HSE06 predicts that V2Rh3 (space group Immm) (at a pressure of 8 GPa) has a DOS within ~0.2 eV of EF of 0.661 states/eV per atom.

r²SCAN predicts that InGa2AlP4 (space group I-4) has a lowest optical phonon frequency at Γ (imaginary shown as negative) of 99.84 cm^-1, an average κL at 300 K of 37.05 W m-1 K-1, a lattice thermal conductivity perpendicular to the c axis at 300 K of 38.16 W m-1 K-1, a κL along the c axis at 300 K of 34.84 W m-1 K-1 and an average lattice thermal conductivity of the isotopically pure crystal at 300 K of 37.62 W m-1 K-1.

HSE12s predicts that Zr2SnS5Se (space group P3m1) has a calculated Eg^dir of 1.895 eV.

r²SCAN predicts that scandium(III) nitride (space group R3m) has a total (electronic + ionic) dielectric constant of 12.5. Measurements on ScN (Fm-3m) find a static permittivity of 29.5 (film, spectroscopic ellipsometry).

r²SCAN predicts that ordered Cd0.25Zn0.75Te0.75S0.25 (space group Amm2) has a density of 5.420 g/cm^3, an average nearest-neighbour interatomic distance of 2.519 Å, a unit cell dimension a of 4.294 Å, a length of lattice vector b of 8.521 Å, a c-axis lattice parameter of 12.11 Å and a mean separation ⟨d⟩ between sulfur and its 4 closest neighbors of 2.482 Å.

PET-OMat-S (machine-learned potential) gives SrHfV2O8 (space group C2/m) a lowest optical phonon frequency at Γ (imaginary shown as negative) of 51.88 cm^-1.

r2SCAN+rVV10 gives tetragonal plumbous oxide (+0.8% strain applied along the [100] axis) a calculated Eg^dir of 2.666 eV. Experiment gives unstrained PbO (P4/nmm) a smallest direct gap of 2.84 eV (300 K, optical absorption).

HSE06 predicts that zinc-blende magnesium telluride (+2% [001] uniaxial strain, lateral dimensions fixed) has a calculated Eg^dir of 3.134 eV. As measured, unstrained MgTe (F-43m) has a band gap of 3.5 eV (quoted in the Experimental column of Table 1).

r2SCAN+D3(BJ) gives ordered PtS0.6SeTe0.4 (space group P3m1) (at a pressure of 2 GPa) a lowest optical phonon frequency at Γ (imaginary shown as negative) of 19.78 cm^-1.

r²SCAN gives In3P2Sb (space group I-4m2) (at a pressure of 1 GPa) a calculated Eg^dir of 0.373 eV.

PET-OMat-S (machine-learned potential) predicts that Cu3AuSn2 (space group P-3m1) (remark: without LO-TO splitting) has an ω_max(Γ) of 165 cm^-1.

PBEsol predicts that ordered MgS0.4Te0.6 (space group I-4m2) has a calculated Eg^dir of 2.230 eV.

r²SCAN predicts that YPt2Cu3 (space group Imm2) has a mean atomic volume of 15.8 Å³/atom.

PBEsol gives InAlPSb (space group Pmm2) (-3% biaxial strain in the (001) plane, other dimensions held) an elastic strain energy of 22.70 meV atom⁻¹ and a mean biaxial stress (tension positive) of -4.655 GPa.

r²SCAN gives LaScIn2N4 (space group C2/m) a mean bond length between the La site and its 6 nearest neighbours of 2.505 Å.

r²SCAN predicts that AlB4N5 (space group I-4m2) (at a pressure of 5 GPa) (remark: without LO-TO splitting) has an ω_max(Γ) of 1229 cm^-1.